First-principles data

InLaAg2 (space group Fm-3m) by PBEsol → volume per atom 22 Å³ per atom; vs expt.: volume 22.90 Å³/atom (diffraction)
Ga2BP3 (space group Cmc21), +0.75% uniaxial strain along [010] by r²SCAN → volume per atom 17 Å³ per atom
intermetallic Ba2Pt (space group R-3m) by HSE06 → volume per atom 46 Å³ per atom
titanium tin sulfide TiSn2S6 (space group C2/m) by LDA → volume per atom 20 Å³ per atom
barium silver niobium sulfide BaAg2NbS4 (space group I222) by PBEsol → volume per atom 23 Å³ per atom
Sc2GaAlN4 (space group I-4), +0.8% biaxial strain in the (001) plane by MACE-MPA-0 (machine-learned potential) → volume per atom 13 Å³ per atom
yttrium copper arsenide YCu5As (space group P4/mmm) by PBEsol → volume per atom 16 Å³ per atom
Cd2Zn3S2Te3 (space group R3m), at 1.5 GPa by N12 → volume per atom 26 Å³ per atom